crystal, symmetry, case, theory, remark, magnetization M [Bohr magnetons per atom], observed
Co5Ru, "Cmmm, #65", -, PBEsol, -, 1.0, -
Mn2O6SnZn, "R3, #146", spins alternating (0001) planes, HSE06, -, 0.2, -
Fe5Ta4Zr, "P4/mmm, #123", at 6 GPa, r2SCAN+rVV10, -, 0.4, -
CoFe3Nb2, "P63/mmc, #194", -, PBEsol+SOC, -, 0.4, -
FrCrSe2, R-3m, -, PBEsol, -, 0.8, -
Fe5Zn4Si, P4/mmm, -, r²SCAN, -, 1.0, -
CaScMn2Ge2, P-3m1, -, LDA, -, 1.1, -
CuMnS2, "R-3m, #166", on the lattice of MnPdS2, HSE06, -, 0.5, -
MnPt4Zn, P4/mmm, -, PBEsol, not the ground state, 0.7, -
BaFeLaNbO6, "I-4, #82", -, SCAN+rVV10, -, 0.4, -
PuIr3B2, P6/mmm, "+2.4% biaxial strain in the (0001) plane, other dimensions held", r2SCAN+SOC, -, 0.9, -
Sn2V, "P6422, #181", -, vdW-DF2, -, 0.1, -
L21 AlCo2Mn, -, -, TASK, -, 1.3, "saturation moment per atom 1.002 μB (polycrystal, 4.2 K, magnetisation at 70 kOe)"
FeAlO4, P21/c, on the lattice of RuAlO4, BEEF-vdW, -, 0.5, -
AgAl4CoRu3, "Fmm2, #42", -, HSE06, -, 0.3, -
manganese(II) selenide, "P63/mmc, #194", -, r²SCAN, not the ground state; doubtful: it relaxed to a cell whose proportions differ from the given one's by over 8%, 2.5, -